compound  symmetry  system  experiment  theory  remark  result
V<sub>2</sub>Si<sub>3</sub>C<sub>5</sub>  P3m1, #156  -  -  MACE-MPA-0 (machine-learned potential)  -  formation energy -0.1 eV/atom
RuMn  Pm-3m, #221  -  -  PBE  -  elastic constant C12 168.2 GPa; elastic constant C44 151.4 GPa; largest spin moment on one atom 3.037 μB; Poisson's ratio (Hill average) 0.283; longitudinal speed of sound in a polycrystal 6.029 km/s; transverse speed of sound in a polycrystal 3.314 km/s
In<sub>3</sub>GaTe<sub>2</sub>Se<sub>2</sub>  P3m1, #156  -  -  LDA  doubtful: it includes the strain energy of another functional's geometry  formation energy -0.3 eV/atom
CsLu2CAs  P4mm  -  -  PBE  doubtful  electron effective mass 0.80 m_e
ScBi<sub>2</sub>FeO<sub>6</sub>  R3, #146  -  -  PBE  doubtful  hole mass (harmonic mean over directions) 3.086 m_e
ScCoTeSe  P3m1, #156  -  -  r²SCAN  -  density of states within about 0.2 eV of the Fermi level 0.744 states/eV per atom; mean Fermi velocity 2.876 10⁵ m/s
MgCdZn<sub>2</sub>O<sub>4</sub>  Pm, #6  +4.5% shear strain between [100] and [010]  -  r2SCAN+D3(BJ)  -  electron effective mass 0.22 m_e
SrAl<sub>2</sub>HfO<sub>6</sub>  P4/mmm, #123  -  -  PBEsol  -  volume 10 Å³/atom
Co<sub>3</sub>Ag<sub>3</sub>Sn<sub>2</sub>  R3m, #160  -  -  MACE-MPA-0 (machine-learned potential)  -  formation energy 0.2 eV/atom
SnC<sub>7</sub>  P-43m, #215  -  -  PBE0@PBE  -  computed band gap 3.1 eV
Hf<sub>4</sub>CoIr<sub>3</sub>Sb<sub>4</sub>  P-43m, #215  -  -  PBEsol  -  volume 20 Å³/atom
AuGaS2  P4/nmm  -  -  PBE+D3(BJ)  doubtful  density of states within about 0.2 eV of the Fermi level 0.243 states/eV per atom
Hf<sub>2</sub>Sn<sub>2</sub>S<sub>3</sub>Se<sub>5</sub>  -  freestanding sheet  -  HSE06  doubtful  electron affinity 4.9 eV
InWAs<sub>3</sub>  R-3c, #167  on the lattice of LaWAs3  -  PBEsol  -  mean distance to the nearest neighbour 2.603 Å; mean distance from the In site to its 11 nearest neighbours 3.246 Å
A15 Ti<sub>3</sub>Au  -  -1% biaxial strain in the (001) plane  -  PBEsol  -  density of states within about 0.2 eV of the Fermi level 0.924 states/eV per atom; energy relative to the unstrained cell 3.666 meV/atom; mean in-plane stress, positive in tension -3.282 GPa
TaZrTi<sub>2</sub>O<sub>8</sub>  Cmm2, #35  -  -  SevenNet-0 (machine-learned potential)  without LO-TO splitting  highest zone-center phonon 683 cm-1
MgB2H8  P42nm  +0.5% biaxial strain in the (100) plane  -  r2SCAN+D4  -  electron effective mass 0.60 m_e
SnO  -  sheet, +2.4% uniaxial strain along a shortest lattice vector  -  HSEsol  -  computed smallest direct gap 4.030 eV
BaTiO<sub>3</sub>  Amm2, #38  -0.75% biaxial strain in the (010) plane  -  PBEsol  -  longest distance from Ba to its first shell of neighbours 2.893 Å; strain normal to the (010) plane 0.341 %
bct In  -  at 4 GPa  In (I4/mmm) at ambient pressure: volume = 26.14 Å³/atom (diffraction)  r²SCAN  -  volume 24 Å³/atom
Pb2SeSO6  Pm  -  -  HSE06@PBE  -  computed smallest direct gap 4.097 eV
Si<sub>2</sub>CGe  P-4m2, #115  -  -  PW91  -  computed band gap 0.0 eV
MgSn<sub>4</sub>O<sub>5</sub>  R3m, #160  -  -  PBE  -  electron effective mass 0.54 m_e
tetragonal GeO<sub>2</sub>  -  +1% biaxial strain in the (001) plane  unstrained GeO2 (P42/mnm): volume = 9.20 Å³/atom (diffraction)  PBE  -  volume 10 Å³/atom
ZrTi<sub>3</sub>Se<sub>5</sub>Te<sub>3</sub>  P3m1, #156  -  -  rev-vdW-DF2  -  density 5.785 g/cm³; mean distance to the nearest neighbour 2.663 Å; lattice constant a 3.666 Å; lattice constant c 24.97 Å; mean distance from the Ti site to its 6 nearest neighbours 2.671 Å
GeScSb<sub>3</sub>S<sub>7</sub>  P3m1, #156  -1% uniaxial strain along [0001]  -  r2SCAN+rVV10  -  computed smallest direct gap 0.752 eV
Fe<sub>2</sub>CoPt  Cmcm, #63  -  -  r²SCAN  -  density of states within about 0.2 eV of the Fermi level 0.619 states/eV per atom; spin polarisation near the Fermi level -59.50 %; largest spin moment on one atom 3.013 μB
CuSnO<sub>3</sub>  R32, #155  at 5 GPa  -  PBEsol  -  density of states within about 0.2 eV of the Fermi level 0.499 states/eV per atom; spin polarisation near the Fermi level -96.61 %; largest spin moment on one atom 0.622 μB
Ba<sub>2</sub>SnPbO<sub>6</sub>  P4/mmm, #123  -  -  MACE-MPA-0 (machine-learned potential)  -  shear modulus (Hill average) 65.27 GPa; Young's modulus (Hill average) 164.3 GPa
Tb<sub>3</sub>Co<sub>2</sub>Ge<sub>3</sub>  Cmcm, #63  -  -  PBE  -  lattice constant a 4.176 Å; lattice constant b 10.51 Å; lattice constant c 14.07 Å
CoCuIn<sub>3</sub>  P3m1, #156  -  -  MACE-MPA-0 (machine-learned potential)  -  volume 19 Å³/atom
Na<sub>2</sub>CO<sub>3</sub>  C2/m, #12  -1.2% biaxial strain in the (001) plane  unstrained Na2CO3 (C2/m): volume = 11.56 Å³/atom (295 K, diffraction)  MACE-MPA-0 (machine-learned potential)  -  volume 12 Å³/atom